First-principles data

Compound	Symmetry	System	Method	Remark	Result	measured
Pt1 Sn1 Te4	#164	-	DFT-LDA	-	density of states within about 0.2 eV of the Fermi level 0.481 states/eV per atom	-
Co1 O3 Sc1	#99	at 3 GPa	DFT (PBEsol)	-	density of states within about 0.2 eV of the Fermi level 0.538 states/eV per atom; largest spin moment on one atom 1.427 μB	-
Ca1 O6 Sr1 Ti2	#225	-	DFT-LDA	-	Poisson's ratio (Hill average) 0.250; longitudinal speed of sound in a polycrystal 8.810 km/s; transverse speed of sound in a polycrystal 5.085 km/s; elastic Debye temperature 749.2 K	-
Mo1 N2 Ta1	#187	-	PET-OMAD-S (machine-learned potential)	without LO-TO splitting	highest zone-center phonon frequency 575 cm-1	-
Ti	Fm-3m	-	DFT-LDA	-	volume 16.1 Å³/atom	Ti (P63/mmc): volume = 17.64 Å³/atom (diffraction)
C1 In2 S1	#160	-	SevenNet-l3i5+D3(BJ) (machine-learned potential)	without LO-TO splitting	highest zone-center phonon frequency 592 cm-1	-
As2 Ba1 Ni2 O8	#148	on the lattice of BaNi2P2O8	DFT (PBEsol)	doubtful	mean electron effective mass 4.78 m_e	-
NiSe	-	sheet	DFT-LDA	-	formation energy 0.00 eV/atom	-
Mn1 S2	#227	-	PET-OMat-S (machine-learned potential)	-	formation energy -0.58 eV/atom	Mn1 S2 (Pa-3): formation enthalpy = -223.9 kJ/mol (298 K)
Mg1 O6 Sr1 Ti2	#121	-	DFT (PBEsol)	without LO-TO splitting	highest zone-center phonon frequency 812 cm-1	-
In1 La1 Sb1	#109	-	revPBE	-	density of states within about 0.2 eV of the Fermi level 0.444 states/eV per atom	-
Nb1 O8 V3	#12	-	DFT (PBE)	doubtful: it includes the strain energy of another functional's geometry	formation energy -2.42 eV/atom	-
Ba2 O9 Sr1 Ti3	#38	-1.5% uniaxial strain along [100]	DFT (PBE)	-	energy relative to the unstrained cell 1.730 meV/atom; uniaxial stress, positive in tension -2.778 GPa	-
N6 Nb5 Zr1	#155	at 3 GPa	DFT (PBEsol)	-	lattice constant a 5.160 Å; lattice constant c 16.44 Å; density 8.409 g/cm³; mean distance to the nearest neighbour 2.176 Å; shortest distance from Nb to its first shell of neighbours 2.164 Å; longest distance from Nb to its first shell of neighbours 2.204 Å	-
Ge3 O9 Rb2 V1	#176	-	PBE+U	-	net magnetic moment 0.00 μB/atom	-
Co1 Fe1 Mn1 Sn1	#216	-	DFT (PBE)	-	density of states within about 0.2 eV of the Fermi level 0.789 states/eV per atom; mean Fermi velocity 1.662 10⁵ m/s; spin polarisation near the Fermi level 70.65 %; largest spin moment on one atom 2.775 μB	-